Simulation summary

Q: What does r2SCAN+rVV10 give for AlBr4Na (I-42m) (remark: without LO-TO splitting)?
A: The highest zone-center phonon frequency is 399 cm⁻¹.

When CCdFKO3 (P-6m2) is measured, the highest zone-centre phonon is 1432 cm⁻¹ (powder, FTIR absorption in KBr).
Task: estimate the r2SCAN meta-GGA result for CCdFKO3 (P-6m2) (remark: without LO-TO splitting).
Answer: highest zone-center phonon frequency 1469 cm⁻¹

Q: What does r2SCAN meta-GGA give for F5HfK (P-1) (remark: without LO-TO splitting)?
A: The highest zone-center phonon frequency is 598 cm⁻¹.

Q: What does r2SCAN+rVV10 give for AlI4Li (Pmn2_1) (remark: without LO-TO splitting)?
A: The highest zone-center phonon frequency is 364 cm⁻¹.

Task: estimate the r2SCAN meta-GGA result for Cs2Sr2W3O12 (P213) (remark: without LO-TO splitting).
Answer: highest zone-center phonon frequency 975 cm⁻¹

Q: What does r2SCAN meta-GGA give for Be2MgN2 (P-3m1) (remark: without LO-TO splitting)?
A: The highest zone-center phonon frequency is 812 cm⁻¹.

Task: estimate the r2SCAN meta-GGA result for elpasolite AlCs2F6K (remark: without LO-TO splitting).
Answer: highest zone-center phonon frequency 553 cm⁻¹

Task: estimate the r2SCAN meta-GGA result for BiRhS (P2_13) (remark: without LO-TO splitting).
Answer: highest zone-center phonon frequency 312 cm⁻¹

Q: What does r2SCAN meta-GGA give for B2NaO6P (P4_3) (remark: without LO-TO splitting)?
A: The highest zone-center phonon frequency is 1356 cm⁻¹.

Q: What does r2SCAN+rVV10 give for NaSbSr (Pnma) (remark: without LO-TO splitting)?
A: The highest zone-center phonon frequency is 191 cm⁻¹.

Task: estimate the r2SCAN meta-GGA result for Hf3GeO8 (P2/c) (remark: without LO-TO splitting).
Answer: highest zone-center phonon frequency 768 cm⁻¹

When BiO4V (I41/amd) is measured, the highest zone-centre phonon is 858 cm⁻¹ (Raman).
Q: What does r2SCAN meta-GGA give for tetragonal zircon BiO4V (remark: without LO-TO splitting)?
A: The highest zone-center phonon frequency is 877 cm⁻¹.